Computed values

Task: estimate the PBE result for SrTl (space group Pm-3m).
Answer: crystal density 6.929 g cm⁻³, avg. NN distance r_NN 3.569 Å, a-axis lattice constant 4.121 Å and average Tl-site bond length (8 nearest neighbors) 3.569 Å
When it is measured, a = 4.032 Å (CsCl type (B2), X-ray diffraction).

Q: What does SevenNet-l3i5+D3(BJ) (machine-learned potential) give for europium(II) hydride (space group Pnma, #62) (-1.5% equibiaxial strain in (001))?
A: The total energy per atom referenced to zero strain is 1.532 meV per atom and the average in-plane stress (tensile positive) is -1.279 GPa.

Q: What does PET-MAD-S 1.6 (machine-learned potential) give for ScBAlN3 (space group P3m1, #156) (remark: without LO-TO splitting)?
A: The highest Γ-point phonon frequency is 778 cm^-1.

Q: What does PBE give for Mo2Al3 (space group I4/mmm, #139)?
A: The frequency of the lowest Γ-point optical mode (negative values denote imaginary frequencies) is 135.4 cm^-1.

Q: What does PBE give for AgIn (space group P-6m2) (+2.25% uniaxial strain along [11-20], other dimensions held) (remark: without LO-TO splitting)?
A: The highest Γ-point phonon frequency is 134 cm^-1.

Task: estimate the PBE result for In3Bi (space group Fm-3m, #225) (remark: doubtful).
Answer: mean Fermi speed 9.765 10⁵ m/s

Q: What does PBEsol+D3(BJ) give for potassium zinc fluoride fluoroperovskite (remark: without LO-TO splitting)?
A: The highest Γ-point phonon frequency is 443 cm^-1.
Experiment gives it a highest zone-centre phonon of 408.1 cm⁻¹ (single crystal, infrared reflectivity at room temperature).

Q: What does LDA give for PbSi3C2Ge2 (space group P3m1) (at 6 GPa) (remark: doubtful: the k-mesh, or the interpolation on it, may be too coarse)?
A: The D(E) averaged from about 0.2 eV below to about 0.2 eV above E_F is 0.175 states/eV per atom.

Task: estimate the HSE06@PBE result for silica (space group Pna21, #33) (+0.8% [001] uniaxial strain).
Answer: calculated min. direct gap 7.526 eV
Experiment gives unstrained SiO2 (P42/mnm) an optical gap of 8.75 eV (single crystal, 290 K, optical absorption threshold).

Q: What does PW91 give for FeMnPdNi (space group Pmmm, #47)?
A: The calculated E_g is 0.0 eV.

Q: What does PET-OMat-S (machine-learned potential) give for Ge4SnC3 (space group P3m1, #156)?
A: The frequency of the lowest Γ-point optical mode (negative values denote imaginary frequencies) is 58.22 cm^-1.

Task: estimate the r2SCAN result for BaCuRuAs2 (space group I-4m2, #119) (+1.5% equibiaxial strain in (001)).
Answer: volume per atom 22 Å3/atom